[HSE06@PBE] 4H-SiC (P63mc), (10-10) surface, 5.3 Å film, hydrogen-capped: theoretical energy gap = 4.2 eV [experiment: bulk SiC (4-layer polytype, P63mc): band gap 3.27 eV (optical)]
[PBE] monoclinic HfO2(001) slab (#14), 10.6 Å thick layer: theoretical energy gap = 4.3 eV [experiment: bulk HfO2 (monoclinic, P21/c): band gap 5.7 eV]